Computed values

With DFT (r2SCAN), we obtain for the thallium gallium aluminum antimonide TlGa4AlSb6 (space group P3m1, trigonal) a cell volume per atom of 30.3 Å^3/atom. Calculations on AgZnGaAl2 (space group I4mm) with PET-OMAD-S (machine-learned potential) yield an elastic constant C11 of 89.68 GPa, an elastic constant C12 of 55.02 GPa, an elastic constant C13 of 26.36 GPa, an elastic constant C33 of 100.8 GPa and an elastic constant C44 of -31.01 GPa. With SG4, we obtain for BaSr3Cl4F4 (space group I4mm) (remark: doubtful: it includes the strain energy of another functional's geometry) a formation energy of -3.06 eV per atom. With DFT (r2SCAN), we obtain for Mg2SSe (space group R-3m) (-1% biaxial strain in the (0001) plane) a lattice parameter a of 3.730 Å, a cell length c of 18.56 Å, a volumetric mass density of 3.555 g/cc, a mean nearest-neighbour distance of 2.635 Å, a shortest Mg nearest-neighbour distance of 2.617 Å and a maximum first-shell bond length around magnesium of 2.687 Å. Calculations on BiSbS2O6F2 (space group Pm, monoclinic) with DFT-LDA yield a cell volume per atom of 16.3 Å^3/atom. With SevenNet-0 (machine-learned potential), we obtain for PtZnAgSb (space group F-43m) (remark: doubtful: the cell is unstable against strain in DFT) an elastic constant C11 of 77.20 GPa, an elastic constant C12 of 114.2 GPa and an elastic constant C44 of -2.40 GPa. With DFT (PBEsol), we obtain for the rubidium potassium bismuth fluoride RbKBi2F8 (space group C2/m, monoclinic) (remark: doubtful: two programs disagree under PBEsol) a cell volume per atom of 17.6 Å^3/atom. As measured, BiPO4 (P21/m) at ambient pressure has a volume of 13.44 Å³/atom (diffraction). Calculations on bismuth(III) phosphate (BiPO4) (space group Cmcm, orthorhombic) (at 4 gigapascals) with DFT (PBEsol) yield a cell volume per atom of 12.8 Å^3/atom. Calculations on ZnGeO3 (space group Amm2) with hybrid DFT (HSE06) yield a calculated direct gap Eg,dir of 3.294 eV. Calculations on the chromium iron iridium nitride Cr3Fe3Ir2N2 (space group Fmmm, orthorhombic) with DFT (r2SCAN) (remark: doubtful: the run may have ended in a false, metastable or unconverged electronic or spin state) yield an electronic DOS in a window of about ±0.4 eV centered on the Fermi energy of 0.819 states/eV per atom, a spin polarization near EF of 8.92 %, a maximum phonon frequency at Γ (simulation cell) of 622.7 cm^-1 and a maximum spin magnetic moment on a single atom of 3.006 μ_B. With hybrid DFT (HSE06), we obtain for CdHgSTe (space group Pmm2, orthorhombic) ((001) biaxial strain, ε = -0.8%) a calculated E_gap of 0.28 eV. With MACE-MPA-0 (machine-learned potential), we obtain for Cs2LiAgThO4 (space group Cm, monoclinic) a cell volume per atom of 20.3 Å^3/atom. Calculations on the barium copper fluoride BaCuF4 (space group P4/mbm, tetragonal) with hybrid DFT (HSE06) yield a formation energy of -2.96 eV per atom. Calculations on the zirconium tantalum molybdenum boride ZrTa2MoB4 (space group Pmm2, orthorhombic) with rMGGAC yield an electronic DOS in a window of about ±0.2 eV centered on the Fermi energy of 0.203 states/eV per atom. Calculations on the barium gallium arsenide BaGaAs (space group P3m1, trigonal) (constrained to the BaGaSb lattice) with DFT (PBEsol) yield a calculated direct gap Eg,dir of 0.802 eV. With PET-OMat-S+D3(BJ) (machine-learned potential), we obtain for the scandium indium nitride ScIn2N3 (space group P-3m1, trigonal) ((0001) biaxial strain, ε = -1.5%) a cell volume per atom of 12.0 Å^3/atom. With DFT (PBEsol), we obtain for the Al-Sn compound Al3Sn (space group Pm-3m, cubic) an electronic DOS in a window of about ±0.2 eV centered on the Fermi energy of 0.420 states/eV per atom, an unscreened plasma energy averaged over polarisation directions of 11.38 eV and a directionally averaged resistivity–mean free path product of 5.695 10⁻¹⁶ Ω m². Calculations on SnSi2Ge3 (space group Cm, monoclinic) ((001) biaxial strain, ε = +1%) with PET-OMAD-S (machine-learned potential) yield a cell volume per atom of 23.7 Å^3/atom. With DFT (r2SCAN), we obtain for the Ba-In compound BaIn2 (space group Imma, orthorhombic) (+1.5% equibiaxial strain in (001), other strain components zero) a mean nearest-neighbour distance of 3.206 Å, a shortest Ba nearest-neighbour distance of 3.581 Å and a maximum first-shell bond length around barium of 4.441 Å. With PET-OMAD-S (machine-learned potential), we obtain for In4NP2As (space group Pmm2) a bulk modulus B0 of 73 GPa. With DFT (r2SCAN), we obtain for the yttrium copper manganese germanide YCuMnGe2 (space group I-4m2, tetragonal) (uniaxial strain ε = +0.75% along [110]) an average transverse strain of -0.202 %. With DFT (r2SCAN), we obtain for the Ag-Pt-Au compound Ag10PtAu (space group Fmmm, orthorhombic) (+3% equibiaxial strain in (100), other strain components zero) a mean nearest-neighbour distance of 2.864 Å, a shortest Au nearest-neighbour distance of 2.864 Å and a maximum first-shell bond length around gold of 2.983 Å. Calculations on Mg2AuGaSe4 (space group I-42m) with AM05 yield a reciprocal of the direction-averaged inverse hole effective mass of 0.402 mₑ. With DFT (r2SCAN), we obtain for CoNiF2Br2 (space group Pm, monoclinic) a magnetic moment per atom of 0.83 μB per atom. With vdW-DF-cx, we obtain for Cs2BiOF5 (space group I4mm, tetragonal) a cell volume per atom of 22.2 Å^3/atom. Calculations on Rb2YSbTe4 (space group P2/m, monoclinic) with PET-OMat-S (machine-learned potential) yield a formation energy of -0.97 eV per atom. With DFT (PBEsol), we obtain for niobium subnitride (Nb2N) (space group P63/mmc, hexagonal) a cell volume per atom of 13.3 Å^3/atom. With DFT (PBEsol), we obtain for the Ti-Au compound TiAu4 (space group I4/m, tetragonal) (remark: without LO-TO splitting) a top zone-centre optical mode of 208 cm^-1. Calculations on the molybdenum titanium silicide Mo2TiSi3 (space group Amm2, orthorhombic) (uniaxial strain ε = +1.5% along [010]) with MACE-MPA-0 (machine-learned potential) yield a total energy per atom referenced to zero strain of 3.842 meV/atom and a uniaxial stress (tension positive) of 5.768 GPa. With MGGAC, we obtain for xenon(II) bromide (XeBr2) (space group I4/mmm, tetragonal) (remark: doubtful) a reciprocal of the direction-averaged inverse hole effective mass of 5.276 mₑ. Calculations on the barium silver gold fluoride BaAgAuF6 (space group C2, monoclinic) with r²SCAN+D3(BJ)-ATM yield a reciprocal of the direction-averaged inverse hole effective mass of 1.739 mₑ. With DFT (PBEsol), we obtain for K2AcLaS4 (space group P2/m) a formation energy of -1.92 eV per atom.